Simulation summary

Calculations on MoSbOF9 (P-1) (no spin) with r²SCAN+rVV10 yield a calculated least direct gap of 4.14 eV.
Calculations on rhombohedral NdCuO$_{2}$ (R$\bar{3}$m) with r2SCAN (remark: 4f levels left out) yield a calculated least direct gap of 2.74 eV. Experiment gives it an optical gap of 3.14 eV (powder).
With HSE06, we obtain for orthorhombic Bi$_{3}$B$_{5}$O$_{12}$ (Pnma) a calculated least direct gap of 4.91 eV.
Calculations on triclinic Mg$_{8}$Hg$_{3}$ZrS$_{12}$ (P1) with HSE06 yield a calculated least direct gap of 1.80 eV.
With HSE06, we obtain for Cs2Te3 (Cmc21) a calculated least direct gap of 1.30 eV and a calculated band gap with spin-orbit coupling of 1.14 eV.
With HSE06+D3, we obtain for AgCuHgSnTe4 (I-4) a calculated least direct gap of 0.43 eV, a calculated band gap with spin-orbit coupling of 0.19 eV, a density of 6.84 g/cm³ and an energy above competing phases of 25 meV/atom.
Calculations on PdSnF6 (R-3) with HSE06 yield a calculated least direct gap of 4.29 eV and a calculated band gap with spin-orbit coupling of 4.15 eV.
With HSE06, we obtain for CuAlSnS4 (P4122) a calculated least direct gap of 1.85 eV.
With HSE06, we obtain for ZnSbO2Cl (P21/c) a calculated least direct gap of 4.39 eV.
With HSE06, we obtain for triclinic P$_{2}$S$_{7}$ (P$\bar{1}$) a calculated least direct gap of 2.83 eV.
With HSE06, we obtain for MnHfBr6 (P-31c) a calculated least direct gap of 3.85 eV.
Calculations on orthorhombic Sr$_{2}$TmNbO$_{6}$ (Imm2) with HSE06 (remark: 4f levels left out) yield a calculated least direct gap of 4.55 eV.
Calculations on scheelite hafnium germanate with HSE06 yield a calculated least direct gap of 6.31 eV and a calculated band gap with spin-orbit coupling of 6.16 eV.
With r²SCAN+rVV10, we obtain for monoclinic GeSiTe$_{3}$ (P2$_{1}$/c) a calculated least direct gap of 0.57 eV.
Calculations on trigonal erbium oxyselenide (P$\bar{3}$m1) with HSE06 (remark: 4f levels left out) yield a calculated least direct gap of 3.22 eV.
Calculations on Ce2Nd2O7 (Fd-3m) with r2SCAN (remark: 4f levels left out) yield a calculated least direct gap of 2.41 eV.